## ordered W0.5Mo0.5SSe (space group Pm)
PBE results
calculated energy band gap: 0.95 eV
expt.: W0.5Mo0.5SSe (alloy, P63/mmc): optical gap = 1.74 eV (nanostructure, UV-Vis absorbance)